EAM (force field) run on Cu8Au in I4/mmm, #139 finished: volume per atom = 12.3 Å³ per atom
BEEF-vdW run on PuAs in Fm-3m finished: volume per atom = 25.9 Å³ per atom
GFN1-xTB (tight binding) run on Pt16ZrHf in C2/m, #12 finished: volume per atom = 18.1 Å³ per atom
rev-vdW-DF2 run on Ru4Fe2Ti3Si3 in Imm2, #44 finished: volume per atom = 12.7 Å³ per atom
DFT-PBEsol run on NiIrY2 in Fm-3m, #225 finished: volume per atom = 19.0 Å³ per atom
DFT-r2SCAN run on Sn2PbCaTe4 in Imma, #74 finished: volume per atom = 33.4 Å³ per atom
DFT (LDA) run on CdSn2TeS2 in Cmcm, #63 finished: volume per atom = 24.7 Å³ per atom
MACE-MPA-0 (machine-learned potential) run on Sn6Fe4Y in I-42m, #121 finished: volume per atom = 19.9 Å³ per atom
DFT-PBEsol run on TlNi2Se2 in I4/mmm, #139 finished: volume per atom = 19.0 Å³ per atom; vs expt.: volume 20.04 Å³/atom (diffraction)
SevenNet-l3i5 (machine-learned potential) run on Ti2B in C2/m, #12 finished: volume per atom = 13.0 Å³ per atom
DFT-r2SCAN run on Au2Pd in R-3m, #166 finished: volume per atom = 16.6 Å³ per atom
rev-vdW-DF2 run on Pt3NbTaS2Se8 in Cm, #8 finished: volume per atom = 21.0 Å³ per atom
DFT-PBEsol run on Mo2W2NbTa2 in Amm2, #38 finished: volume per atom = 16.3 Å³ per atom
PET-OMat-S (machine-learned potential) run on Ni2WTiSi2 in P2_1/m, #11 finished: volume per atom = 12.9 Å³ per atom
MACE-MPA-0 (machine-learned potential) run on Nb4Mo3Cr in P4/mmm finished: volume per atom = 16.5 Å³ per atom
rigid-ion Morse (force field) run on SnCaGe3O9 in C2, #5 finished: volume per atom = 13.6 Å³ per atom
DFT-PBEsol run on PtTiSr2O6 in I4/m, #87 finished: volume per atom = 11.9 Å³ per atom
DFT-PBEsol run on Ir3Rh2CoSr3Ge6 in F222, #22 finished: volume per atom = 18.4 Å³ per atom
MACE-MPA-0 (machine-learned potential) run on CoEuGe3 in I4mm, #107 finished: volume per atom = 18.6 Å³ per atom
r2SCAN+D3(BJ) run on Rh5Ti in Cmmm, #65 finished: volume per atom = 13.7 Å³ per atom
r2SCAN+D3(BJ) run on ZrCu2Se3 in P2_1/m, #11 finished: volume per atom = 21.4 Å³ per atom
r2SCAN+D3(BJ) run on Ta3TeSe5 in Cm, #8 finished: volume per atom = 22.8 Å³ per atom
MACE-MPA-0 (machine-learned potential) run on CoMo2Ti3 in P4/mmm, #123 finished: volume per atom = 15.0 Å³ per atom
PET-OMAD-S (machine-learned potential) run on Mg6S5Se in C222 finished: volume per atom = 23.1 Å³ per atom